[DFT-r2SCAN] Mn₄PdPt in Amm2, no. 38, on the lattice of Mn4PdNi (remark: doubtful): net magnetic moment = 0.17 μB/atom
[DFT-HSE06] Cr₃Pt₁₃ in Amm2, no. 38, on the lattice of Cr3Ir13: net magnetic moment = 0.57 μB/atom
[DFT-r2SCAN] FeMnNi₉Pd in P4mm, no. 99: net magnetic moment = 1.10 μB/atom
[DFT-HSE06] Gd₃Pb₇ in Cmmm, no. 65, on the lattice of Gd3Sn7: net magnetic moment = 2.14 μB/atom
[DFT-PBEsol] Fe₅GaZn₂ in P4/mmm, no. 123: net magnetic moment = 1.38 μB/atom
[DFT (LDA)] Cl₂CrFIn in P4/mmm, no. 123, spins up-up-down: net magnetic moment = 0.27 μB/atom
[DFT-HSE06] ClEuH in P4/nmm, no. 129, +1% uniaxial strain along [110], other dimensions held: net magnetic moment = 2.33 μB/atom
[DFT (LDA)] Co₂FeGa in Fm-3m, no. 225, at 6 GPa: net magnetic moment = 1.20 μB/atom; vs expt.: Co2FeGa (Fm-3m) at ambient pressure: saturation moment per atom 1.292 μB